Cs2CuF4 (I4/mmm), bands: r2scan; constrained RPA (on r2SCAN's bands without spin); U_cRPA (frontier d bands) 8.0 eV; intra-atomic exchange parameter J_cRPA for the frontier d states 0.60 eV; correlation strength U/W of the frontier d bands from constrained RPA 4.08; ratio of the intersite electron-transfer energy cost to the hopping-induced orbital broadening 4.17
W₄OsC₃ (No. 166); r2SCAN; mass per unit volume 17.17 g/cm3; E_compound − E_competing phases 95 meV atom⁻¹; cohesive energy Ec 7.90 eV per atom; total density of states (TDOS) at EF 0.35 per eV per atom
KSn₂Cl₅ (No. 140); r2SCAN; volume per atom 28.3 Å³/atom
KSH (P21/m); GW (G0W0 from r2SCAN); theoretical band gap Eg 5.96 eV
Gd₂Co₃Ru₃B₄ (No. 191); r2SCAN; mass per unit volume 9.65 g/cm3; E_compound − E_competing phases 84 meV atom⁻¹; cohesive energy Ec 5.87 eV per atom; total density of states (TDOS) at EF 0.37 per eV per atom
Ca₃Au₄ (No. 148); r2SCAN; magnetic moment per atom 0.00 μB/atom
CsCo₂As₂ (No. 139), compare: mixture; PBEsol; PBEsol equilibrium volume 20.62 Å³/atom; PBEsol formation energy -0.425 eV per atom
KNb4O5F (P4/mmm); r2SCAN; volume per atom 13.2 Å³/atom; vs experiment: volume 13.15 Å³/atom (diffraction)
CsAgTe (Cmcm); HSEsol; theoretical band gap Eg 2.42 eV
KPbFe₂O₃F₃ (No. 26); r2SCAN+U; magnetic moment per atom 0.00 μB/atom
AcRh3InS2 (R-3m); the learned potential PET-MAD, at its own relaxed structure and not DFT's; MLIP-relaxed volume 20.58 Å³/atom; ΔEf (MLIP-only relaxation) -1.014 eV per atom; energy above hull after MLIP-only relaxation 112 meV atom⁻¹
ThCo₃Cu₂ (No. 191), double counting: fixed, kelvin: 600; PBEsol+DMFT at 600 K with a fixed double counting, paramagnetic; DMFT gap in the paramagnetic phase 0.0 eV; mass renormalisation factor within DMFT 2.2; Sommerfeld coefficient γ per formula unit from DMFT 65.4 mJ/(mol K²); maximum persistent local magnetic moment along one axis in the paramagnetic state (DMFT) 0.6 μB; largest DMFT instantaneous on-site magnetic moment (z component) 1.54 μB